First-principles data

With MACE-MPA-0 (machine-learned potential), we obtain for ordered Ta<sub>0.5</sub>Nb<sub>0.5</sub>WMo<sub>4</sub> in P-1, no. 2 a volume per atom of 16 Å³ per atom.
With r2SCAN+SOC, we obtain for Ta<sub>2</sub>NbRu<sub>6</sub>Pt<sub>3</sub> in C2/m, no. 12 a volume per atom of 15 Å³ per atom.
Calculations on Ag3NO3Se in R3c with r²SCAN yield a volume per atom of 15 Å³ per atom.
With r²SCAN, we obtain for Pd<sub>2</sub>Tl<sub>3</sub> in P-3m1, no. 164 a volume per atom of 22 Å³ per atom.
As measured, unstrained SnO2 (P42/mnm) has a volume of 11.91 Å³/atom (diffraction). Calculations on tetragonal rutile SnO<sub>2</sub> (+2.4% strain applied along the [100] axis) with PET-OMat-S+D3(BJ) (machine-learned potential) yield a volume per atom of 12 Å³ per atom.
With BEEF-vdW, we obtain for GeSbSe<sub>3</sub> in R-3, no. 148 a volume per atom of 30 Å³ per atom.
With GFN1-xTB (tight binding), we obtain for ordered Si<sub>0.5</sub>Ge<sub>0.5</sub> in C2/m, no. 12 a volume per atom of 23 Å³ per atom.
Calculations on CdInGaSe2Te2 in C2 with LDA yield a volume per atom of 29 Å³ per atom.
In experiments on CaB2SnO6 (R-3), the volume is 10.96 Å³/atom (diffraction). Calculations on CaB2SnO6 in R-3c with r2SCAN+rVV10 yield a volume per atom of 11 Å³ per atom.
With LDA, we obtain for La<sub>2</sub>GaAl<sub>2</sub>Ge in Amm2, no. 38 a volume per atom of 23 Å³ per atom.
With PBEsol+D3(BJ), we obtain for MgIn<sub>2</sub>O<sub>4</sub> in P2<sub>1</sub>/m, no. 11 a volume per atom of 13 Å³ per atom.
With HSE06, we obtain for HfCuZn6 in P4/mmm a volume per atom of 15 Å³ per atom.
With rMS-RPBEl, we obtain for Hf<sub>2</sub>NbPt in Fm-3m, no. 225 a volume per atom of 18 Å³ per atom.
Calculations on SrRu<sub>2</sub>S<sub>4</sub>O<sub>2</sub> in C2, no. 5 with GGA-PBEsol yield a volume per atom of 18 Å³ per atom.
Calculations on Sc<sub>2</sub>CuAl<sub>3</sub> in R-3m, no. 166 with MACE-MPA-0 (machine-learned potential) yield a volume per atom of 17 Å³ per atom.
Measurements on MgO (Fm-3m) find a volume of 9.33 Å³/atom (diffraction). With GGA-PBEsol, we obtain for MgO in R3m, no. 160 a volume per atom of 12 Å³ per atom.
In experiments on unstrained InAs (F-43m), the volume is 27.79 Å³/atom (diffraction). With HSE06, we obtain for wurtzite InAs (+2% strain applied along the [11-20] axis) a volume per atom of 29 Å³ per atom.
With PET-OMat-S (machine-learned potential), we obtain for ordered Al<sub>0.25</sub>In<sub>0.75</sub>P<sub>0.25</sub>As<sub>0.75</sub> in Cm, no. 8 a volume per atom of 22 Å³ per atom.
Calculations on ScPdAs in F-43m, no. 216 with MS2 yield a volume per atom of 19 Å³ per atom.
With GGA-PBEsol, we obtain for NbSi<sub>3</sub>CGe<sub>3</sub> in Pmm2, no. 25 a volume per atom of 19 Å³ per atom.
Calculations on ordered Ga<sub>0.5</sub>Al<sub>0.5</sub>BSb<sub>2</sub> in Pmm2, no. 25 with LDA yield a volume per atom of 22 Å³ per atom.
With HSE06, we obtain for Rb<sub>6</sub>OTe<sub>2</sub> in Fm-3m, no. 225 a volume per atom of 39 Å³ per atom.
With LDA, we obtain for ordered PbGe<sub>0.4</sub>Si<sub>0.6</sub> in R3m, no. 160 a volume per atom of 27 Å³ per atom.
With HSE06, we obtain for HfNiCuIn in F-43m, no. 216 ((001) biaxial strain, ε = -2%) a volume per atom of 15 Å³ per atom.
Calculations on V<sub>2</sub>Ru<sub>3</sub> in I4/mmm, no. 139 with PET-OMat-S (machine-learned potential) yield a volume per atom of 14 Å³ per atom.
Experiment gives RhO2F6 (P-1) at ambient pressure a volume of 12.90 Å³/atom (diffraction). Calculations on RhO<sub>2</sub>F<sub>6</sub> in P-1, no. 2 (external pressure of 2 GPa) with rVV10 yield a volume per atom of 12 Å³ per atom.
As measured, unstrained NbAs2 (C2/m) has a volume of 18.01 Å³/atom (295 K, diffraction). Calculations on NbAs<sub>2</sub> in C2/m, no. 12 ((001) biaxial strain, ε = +1%) with r2SCANh+SOC yield a volume per atom of 18 Å³ per atom.
In experiments on unstrained WO3 (P4/ncc), the volume is 13.74 Å³/atom (diffraction). Calculations on α-WO<sub>3</sub> in P4/ncc, no. 130 (+3% strain applied along the [110] axis) with AM05 yield a volume per atom of 14 Å³ per atom.
With GGA-PBEsol, we obtain for ordered Mg<sub>0.4</sub>Zn<sub>0.6</sub>S<sub>0.4</sub>Se<sub>0.6</sub> in R3m, no. 160 a volume per atom of 22 Å³ per atom.
With r²SCAN, we obtain for Fe<sub>4</sub>HfSi<sub>3</sub> in P4/mmm, no. 123 ((001) biaxial strain, ε = -2%) a volume per atom of 11 Å³ per atom.
Calculations on Ca<sub>6</sub>ZrSe<sub>8</sub> in Fm-3m, no. 225 ((111) biaxial strain, ε = -1.2%) with PET-OMat-S (machine-learned potential) yield a volume per atom of 27 Å³ per atom.
With HSE06, we obtain for Sn<sub>7</sub>C in Pmm2, no. 25 (-0.75% strain applied along the [001] axis) a volume per atom of 29 Å³ per atom.